First-principles data

Within MACE-MPA-0 (machine-learned potential), ScYO3 (P3m1) is found to have a cell volume per atom of 12.7 Å3/atom.

WMoSSe3 (P3m1) ([11-20] axis strained uniaxially by +2%) was studied in PBE+D3(BJ), where its direction-averaged hole mass m_h (harmonic mean) equals 0.785 m_0, its energy difference ΔE with respect to the unstrained lattice equals 4.349 meV atom⁻¹ and its stress along the uniaxial loading direction (positive for tension) equals 3.606 GPa.

Within rev-vdW-DF2, Sr3Zr2O7 (I4/mmm) (remark: doubtful: it includes the strain energy of another functional's geometry) is found to have a formation energy from the elements of -3.42 eV/atom.

Within r2SCAN, TaNb7C4N4 (C2) (+2.4% (001) biaxial strain) is found to have an electronic density of states near the Fermi level (within about 0.4 eV) of 0.532 states/eV per atom, an energy difference ΔE with respect to the unstrained lattice of 20.03 meV atom⁻¹ and an average in-plane stress (tensile positive) of 11.60 GPa.

Measurements on MgTiO3 (R-3) find a volume of 10.25 Å³/atom (diffraction). MgTiO3 (R-3c) was studied in MACE-MPA-0 (machine-learned potential), where its cell volume per atom equals 10.5 Å3/atom.

In experiments on TiO2 (P42/mnm), the band gap is 3.0 eV (rutile, direct). Within r2SCAN, rutile TiO2 (P4_2/mnm) is found to have a computed band gap of 2.26 eV.

Within r2SCAN, FeSe (Cmme) (at a pressure of 4 GPa) is found to have a net spin moment of 0.00 μB per atom.

Within PBE+D3(BJ), Al4As3Sb (R3m) (-2% (0001) biaxial strain) is found to have a computed smallest valence-to-conduction band gap at the same k-point of 0.824 eV.